Computed values

LDA predicts that cubic CsPbBr3 (space group Pm-3m, No. 221) has a hole conductivity effective mass (directional harmonic mean) of 0.117 m_0. Measurements on CsPbBr3 (Pnma) find a hole mass of 0.24 m_e (single crystal, angle-resolved photoelectron spectroscopy).
GGA-PBE predicts that YGaAl4N6 (space group P3m1, No. 156) has a hole conductivity effective mass (directional harmonic mean) of 0.907 m_0.
PBE+D3 predicts that InAlO3 (space group P63/mmc) has a hole conductivity effective mass (directional harmonic mean) of 1.450 m_0.
GGA-PBE predicts that WMoS2Se2 (space group P-6m2) has a hole conductivity effective mass (directional harmonic mean) of 0.753 m_0.
GGA-PBE predicts that GeSi5 (space group P3m1, No. 156) (-1% uniaxial strain along [0001]) has a hole conductivity effective mass (directional harmonic mean) of 0.208 m_0, an E_strained − E_unstrained of 1.146 meV per atom and an applied uniaxial stress (σ > 0 for tension) of -1.729 GPa.
PBE+D3(BJ) gives ordered In0.25Ga0.75Se0.5S0.5 (space group P3m1, No. 156) (+2% biaxial strain in the (0001) plane) a hole conductivity effective mass (directional harmonic mean) of 0.205 m_0, an E_strained − E_unstrained of 6.046 meV per atom and a ⟨σ∥⟩ (tension positive) of 2.013 GPa.
GGA-PBEsol predicts that ordered Mg0.5Zn0.5O (space group Ima2, No. 46) (+2.25% uniaxial strain along [010]) has a hole conductivity effective mass (directional harmonic mean) of 0.760 m_0, an E_strained − E_unstrained of 1.963 meV per atom and an applied uniaxial stress (σ > 0 for tension) of 2.389 GPa.
GLLB-SC gives Mg2Cd4S3Se3 (space group P3m1) (at 8 GPa) a hole conductivity effective mass (directional harmonic mean) of 0.488 m_0.
LDA gives rock-salt SrS (space group Fm-3m) (at 4.5 GPa) a hole conductivity effective mass (directional harmonic mean) of 0.480 m_0.
MS2 predicts that alpha-Ga2O3 (space group R-3c) has a hole conductivity effective mass (directional harmonic mean) of 1.356 m_0.
LDA predicts that cubic CsPbF3 has a hole conductivity effective mass (directional harmonic mean) of 0.323 m_0.
GGA-PBE predicts that ordered MgSe0.8Te0.2 (space group I-4m2, No. 119) has a hole conductivity effective mass (directional harmonic mean) of 0.742 m_0.
GFN1-xTB (tight binding) gives a sheet of Mo2S3Se a hole conductivity effective mass (directional harmonic mean) of 1.310 m_0.
GGA-PBEsol gives ordered Ge0.5Si0.5O2 (space group P21, No. 4) (-0.8% biaxial strain in the (001) plane) a hole conductivity effective mass (directional harmonic mean) of 2.622 m_0, an E_strained − E_unstrained of 0.555 meV per atom and a ⟨σ∥⟩ (tension positive) of -0.368 GPa.
LDA gives InGaAlSb3 (space group Cm, No. 8) a hole conductivity effective mass (directional harmonic mean) of 0.070 m_0.
revPBE gives ordered PbHf0.5Ti0.5O3 (space group P4/mmm, No. 123) (remark: doubtful) a hole conductivity effective mass (directional harmonic mean) of 1.742 m_0.
r²SCAN gives HfTi2VO8 (space group Pm) (remark: doubtful) a hole conductivity effective mass (directional harmonic mean) of 3.213 m_0.
GGA-PBE gives ordered Hf0.5Zr0.5SnS4 (space group C2/m, No. 12) (+1% uniaxial strain along [010], other dimensions held) (remark: doubtful: the gap is so narrow that the bands may be inverted) a hole conductivity effective mass (directional harmonic mean) of 0.363 m_0.
r²SCAN predicts that PbSiCTe (space group R3m) (at 2 GPa) (remark: doubtful: the gap is so narrow that the bands may be inverted) has a hole conductivity effective mass (directional harmonic mean) of 0.519 m_0.
GGA-PBE gives ordered SrHf0.5Ti0.5O3 (space group I4/m, No. 87) (remark: doubtful) a hole conductivity effective mass (directional harmonic mean) of 1.783 m_0.
GGA-PBEsol predicts that SiGe (space group R-3m) (+0.75% biaxial strain in the (0001) plane) has a hole conductivity effective mass (directional harmonic mean) of 0.095 m_0, an E_strained − E_unstrained of 1.438 meV per atom and a ⟨σ∥⟩ (tension positive) of 1.415 GPa.
GLLB-SC predicts that SnSi5Ge6 (space group Pmm2, No. 25) has a hole conductivity effective mass (directional harmonic mean) of 0.161 m_0.
rev-vdW-DF2 predicts that MnSnCl6 (space group R3, No. 146) (+3% biaxial strain in the (0001) plane, other dimensions held) (remark: doubtful) has a hole conductivity effective mass (directional harmonic mean) of 5.186 m_0.
WC gives cubic RbPbI3 a hole conductivity effective mass (directional harmonic mean) of 0.111 m_0.